Calculated properties

SiC (Cm) by r2SCAN meta-GGA => heat of formation 0.47 eV/atom; vs experiment: SiC (phase not stated): formation enthalpy = -67 kJ/mol (298 K)
ordered ScIn0.5Ga0.5O3 (P-3m1), +2% biaxial (0001) strain at constant perpendicular cell length by SevenNet-0 (machine-learned potential) => energy difference ΔE with respect to the unstrained lattice 13.13 meV atom⁻¹, mean in-plane stress (negative in compression) 7.971 GPa
Ag3Mn4O8 (Pmmn) by PBE+U => lattice parameter along the a axis 2.960 Å, length of lattice vector b 12.53 Å, c-axis length 11.06 Å
MnRuO4 (Pmmm), -3% equibiaxial strain in (001) by SevenNet-l3i5 (machine-learned potential) => energy difference ΔE with respect to the unstrained lattice 33.88 meV atom⁻¹, mean in-plane stress (negative in compression) -19.06 GPa
LuLaO3 (P3m1) by DFT-LDA => heat of formation -3.89 eV/atom
Ge2Si3C3Sn2 (R3m) by PET-OMat-S (machine-learned potential) => Voigt–Reuss–Hill shear modulus 59.40 GPa, VRH Young's modulus 148.6 GPa, elastic stiffness constant C11 174.8 GPa, elastic stiffness constant C12 56.82 GPa, elastic stiffness constant C13 50.33 GPa, elastic stiffness constant C33 234.7 GPa
ordered WS1.5Se0.5 (Pmm2) by HSE06 hybrid DFT => theoretical band gap 1.40 eV
ordered In0.25Ga0.25Al0.5Sb (P-4m2), uniaxial strain ∥ [110]: -1% by PBE+D3(BJ) (remark: doubtful: the gap is so narrow that the bands may be inverted) => electron effective mass m* 0.03 m₀
W3Mo5N8 (P-3m1), at 6 GPa by r2SCAN meta-GGA => atomic volume 9.9 Å³/atom
NaLaRu2O6 (Amm2), +1% biaxial strain in the (001) plane by DFT (PBEsol) => DOS within ~0.2 eV of E_F 0.614 states/eV per atom, spin polarization near the Fermi level -6.64 %, largest local spin magnetic moment μ_spin 0.330 μB
cubic TiBaO3, -2% equibiaxial strain in (001) by DFT-LDA => energy difference ΔE with respect to the unstrained lattice 12.83 meV atom⁻¹, mean in-plane stress (negative in compression) -8.575 GPa
TiSTe, atomically thin sheet, biaxial strain ε_∥ = -1% by DFT (PBE) => mean distance to the closest neighbouring atom 2.534 Å, thickness t measured between outermost atomic centres 3.149 Å, shortest Ti–neighbor distance in the first coordination shell 2.398 Å, maximum first-shell bond length around titanium 2.398 Å
SnCoCu2S4 (Fmm2), uniaxially strained by +3% along [001], zero transverse strain by DFT (PBEsol) => largest local spin magnetic moment μ_spin 1.876 μB, energy difference ΔE with respect to the unstrained lattice 4.538 meV atom⁻¹, stress along the uniaxial loading direction (positive for tension) 2.952 GPa
Ge3Sn2C3 (P3m1), uniaxial strain ∥ [0001]: +3.6% by DFT-LDA => DOS within ~0.2 eV of E_F 0.324 states/eV per atom
AlInS3 (P63/mmc), at 6 GPa by PET-OMat-S (machine-learned potential) => atomic volume 19.7 Å³/atom
ordered Hg0.5Zn0.5Se0.5Te0.5 (R3m) by SCAN => DOS within ~0.2 eV of E_F 0.505 states/eV per atom, Fermi velocity averaged over the Fermi surface 5.626 10⁵ m/s
InLiCs2I6 (P4/mmm) by DFT (PBE) => atomic volume 44.7 Å³/atom
SmNaS2 (P4/mmm), -2.4% equibiaxial strain in (001) by DFT (PBE) => lattice parameter along the a axis 3.994 Å, c-axis length 5.616 Å, mass density 4.401 g/cm^3, mean distance to the closest neighbouring atom 2.808 Å, shortest Na–neighbor distance in the first coordination shell 2.808 Å, maximum first-shell bond length around sodium 2.824 Å
fcc Fe (Fm-3m) by PBE+rVV10L => DOS within ~0.2 eV of E_F 1.469 states/eV per atom, Fermi velocity averaged over the Fermi surface 3.801 10⁵ m/s, spin polarization near the Fermi level 12.01 %, Voigt–Reuss–Hill shear modulus 147.1 GPa, VRH Young's modulus 359.9 GPa, elastic stiffness constant C11 348.4 GPa; vs experiment: Young's modulus = 120 GPa (austenite (fcc), 1185 K, dynamic technique), C11 = 154 GPa (fcc, 1428 K); Fe (Im-3m): shear modulus = 81.4 GPa (293 K)
Ni2LuB2C (I4/mmm), +2.4% equibiaxial strain in (110) by PET-OMAD-S (machine-learned potential) => energy difference ΔE with respect to the unstrained lattice 14.52 meV atom⁻¹, mean in-plane stress (negative in compression) 9.251 GPa
Ga (Cmce), +1.2% equibiaxial strain in (100) by SevenNet-l3i5 (machine-learned potential) (remark: without LO-TO splitting) => top zone-centre optical mode 177 cm⁻¹; vs experiment: unstrained Ga (Cmce): highest zone-centre phonon = 246 cm⁻¹ (Raman scattering)
PbZrSr2O6 (Amm2), at 2 GPa by DFT (PBEsol) => lattice parameter along the a axis 8.299 Å, length of lattice vector b 5.893 Å, c-axis length 5.925 Å, mass density 6.529 g/cm^3, mean distance to the closest neighbouring atom 2.166 Å, mean distance between the lead site and the 6 closest atoms 2.110 Å
ZnAgCa (C2/m), +0.75% equibiaxial strain in (001) by WC => DOS within ~0.2 eV of E_F 0.551 states/eV per atom, energy difference ΔE with respect to the unstrained lattice 0.938 meV atom⁻¹, mean in-plane stress (negative in compression) 0.897 GPa
ordered Ge0.125Si0.875 (Cm), at 2 GPa by PET-MAD-S 1.6 (machine-learned potential) => min. optical phonon freq. at Γ (imag. as negative) 100.4 cm⁻¹